First-principles data

[DFT-r2SCAN] MnAs2 (I4/mcm, #140): largest site-resolved magnetic moment = 2.62 μB, J_s = 0.50 T
[r2SCAN+rVV10] Ca2CdP2 (Cmc21): net magnetization = 0.00 μB/atom
[LAK] SrMg2P2 (P-3m1, #164): ρ_calc = 2.82 g cm⁻³, decomposition energy (negative if stable) = -129 meV atom⁻¹
[DFT-r2SCAN] NbCoAl (Cmcm, #63): V/N = 14.2 Å³/atom
[r2SCAN+U] Li4Fe4MoO10 (C2/m, #12): ρ_calc = 4.57 g cm⁻³, decomposition energy (negative if stable) = 56 meV atom⁻¹
[DFT-PBE] β-ruthenium tetraphosphide (P-1, #2): shear modulus μ = 105 GPa, elastic modulus = 254 GPa
[DFT-HSE06] Cs2NaLaAs2 (P3m1, #156): calculated bandgap energy = 0.00 eV
[r2SCAN+U] chromium(II) chloride (P2_1/c, #14): net magnetization = 1.33 μB/atom
[DFT-HSE06] copper(I) bromide (Pm-3m, #221): calculated bandgap energy = 1.15 eV [measured: CuBr (cubic, F-43m): band gap = 2.94 eV (300 K, direct)]
[DFT-r2SCAN] Li14N5 (C2, #5): net magnetization = 0.05 μB/atom
[DFT-r2SCAN] SrFe4O7 (P312, #149): ΔE_f = -1.94 eV per atom
[r2SCAN+U] KFeAs2O7 (P2_1, #4): net magnetization = 0.00 μB/atom
[DFT-HSE06] ordered K1.5Na0.5PtAs2 (P-1, #2): calculated direct gap E_g^dir = 1.45 eV
[DFT-r2SCAN] Li8CeC (P4/nmm, #129): ρ_calc = 1.68 g cm⁻³, decomposition energy (negative if stable) = 29 meV atom⁻¹, cohesion energy = 2.45 eV per atom, total DOS at the Fermi energy = 0.43 per eV per atom
[PBE+U] ilmenite-type NiMnO3: calculated direct gap E_g^dir = 2.05 eV [measured: NiMnO3 (rhombohedral, R-3): band gap = 2.2 eV (nanostructure, UV-visible absorption)]
[DFT-r2SCAN] BaPd(CO3)2 (R-3) (remark: the magnetic order is undecided): net magnetization = 0.20 μB/atom